Formula & Space group & Case & experimental value & Theory & Remark & Calculated bandgap energy [eV] \\
\hline
(100)-oriented NaAlSi surface & P4/nmm & film thickness 8.1 Å & bulk NaAlSi (P4/nmm): band gap = 0 eV (a metal, no gap) & AM05 & doubtful: the gap is so narrow that the bands may be crossed or inverted & 0.1 \\
(11-20)-oriented ordered Mg0.5Hg0.5Te surface & R3m & film thickness 9.2 Å & - & revTPSS & - & 1.5 \\
(11-20)-oriented PtNiAl3 surface & P3m1 & film thickness 8.2 Å & - & r2SCAN+rVV10 & - & 0.0 \\
YAlO3 & R-3c & - & - & PBE0@PBE & - & 7.7 \\
Sn2PtSSe5 & Cm & sheet, 1 layer thick & - & rev-vdW-DF2 & - & 0.9 \\
low cristobalite (SiO2) & - & - & SiO2 (phase not stated): band gap = 9.2 eV & HSE06@PBE & - & 7.4 \\
(100)-oriented InAl2As3 surface & I-4m2 & film thickness 6.2 Å & - & HSE06@PBE & - & 0.8 \\
(010)-oriented Cd3Se2S surface & Cmc2_1 & film thickness 3.7 Å & - & PBEsol & - & 1.8 \\
HfGeO4 & Cmmm & - & - & r2SCAN & - & 2.3 \\
BiSbTe3 & - & sheet & - & HSE06 & - & 1.2 \\
(110)-oriented antifluorite Mg2Si surface & - & film thickness 11.2 Å & bulk Mg2Si (Fm-3m): band gap = 0.78 eV (optical indirect gap) & HSE06@PBE & - & 0.7 \\
TaNbWCo9 & R3m & - & - & PBEsol & - & 0.0 \\
(001)-oriented rock-salt PbTe surface & - & film thickness 9.7 Å & bulk PbTe (cubic, Fm-3m): band gap = 0.29 eV (300 K) & PW91 & - & 0.8 \\
AuBe & P213 & (001) surface, 11.6 Å film & bulk AuBe (P213): band gap = 0 eV (a metal, no gap) & RPBE & - & 0.0 \\
(10-10)-oriented wurtzite BN surface & - & film thickness 6.6 Å & bulk BN (hexagonal, P63/mmc): band gap = 6.4 eV (approximate) & non-SCC DFTB+LJ (tight binding) & - & 3.8 \\
Sn2Si9Ge & Fmm2 & - & - & HSE06 & - & 0.7 \\
GeSiO4 & Cmmm & (010) surface, 9.2 Å film & - & PBE0@PBE & - & 4.7 \\
(010)-oriented brookite TiO2 surface & - & film thickness 4.6 Å & bulk TiO2 (brookite, Pbca): band gap = 3.2 eV (direct) & HSEsol & - & 4.9 \\
HfTiO4 & Pmmm & - & HfTiO4 (orthorhombic, Pbcn): optical gap = 3.42 eV (film, as deposited, indirect allowed transition, XPS Hf:Ti 0.48:0.52, optical absorption) & WC & - & 1.9 \\
BiInSe2Te & R3m & sheet, 2 ML & - & HSE06 & - & 0.8 \\
tetragonal LaVO4 & I41/amd & (100) surface, 11.3 Å film & LaVO4 (P21/c): optical gap = 3.4 eV (roughly, from a Tauc plot that assumes an indirect gap, at room temperature, by diffuse reflectance, on a polycrystal) & r2SCAN & - & 3.2 \\
(11-20)-oriented α-MoB2 surface & - & film thickness 9.1 Å & bulk MoB2 (hexagonal, P6/mmm): band gap = 0 eV (metallic, no gap) & r2SCAN+SOC & - & 0.0 \\
Cd2AsPSe6 & R3 & - & - & HSE06@PBE & - & 1.6 \\
GaSe & I4/mcm & - & GaSe (phase not stated): band gap = 2.0 eV & LDA & - & 0.0 \\